hcp Y (P63/mmc), (10-10) surface, 9.3 Å film by r2SCAN+rVV10 → work function 3.45 eV; vs observed: Y (P63/mmc): work function 2.95 eV (zero-temperature intercept of linear fit in T)
eta2-AlCu (C2/m), (100) surface, 10.9 Å film by r²SCAN → density of states within about 0.2 eV of the Fermi level 0.291 states/eV per atom
tungsten mononitride (WN) (P6<sub>3</sub>mc, hexagonal), neutral interstitial B (B<sub>i</sub>), 36-atom host supercell by r2SCAN+rVV10 → density of states within about 0.4 eV of the Fermi level 0.530 states/eV per atom
B2 AlCo by MS2 (remark: doubtful: it includes the strain energy of another functional's geometry) → energy of mixing from Al and Co in the Fm-3m structure -572.5 meV/atom
Nb<sub>4</sub>CN<sub>3</sub> (Cmmm, orthorhombic), B on the N site (B<sub>N</sub>) (site 2 of 2), 16.7% B-doped by WC → density of states within about 0.4 eV of the Fermi level 0.411 states/eV per atom
(11-20) GaBP<sub>2</sub> surface (P3m1, trigonal), 5.3 Å slab by WC (remark: doubtful: it includes the strain energy of another functional's geometry) → surface energy 0.81 J/m2
AgTaS<sub>3</sub> (Cmcm, orthorhombic) by r²SCAN → volume 18.6 Å³/atom; vs observed: volume 18.39 Å³/atom (diffraction)
α-SnO (P4/nmm), H substituting for O, under -0.75% of biaxial strain in the (001) plane, 25% H by PBE+D3(BJ) → lattice constant a 3.808 Å, lattice constant c 4.548 Å, mean distance from the doped site to its 4 nearest neighbours 2.297 Å, change in volume per atom -4.905 %
HfSnS<sub>3</sub>Se, two-dimensional structure by SCAN (remark: doubtful) → electron affinity 6.19 eV
SnGeSi<sub>2</sub>O<sub>8</sub> (C2, monoclinic) by SevenNet-0 (machine-learned potential) → volume 16.3 Å³/atom
Ruddlesden-Popper barium orthoplumbate (I4/mmm, tetragonal) by LDA (VWN) → calculated smallest direct gap 1.486 eV
(010) SiCO<sub>4</sub> surface (Cc, monoclinic), 11.7 Å slab by MACE-MPA-0 (machine-learned potential) → surface energy 0.51 J/m2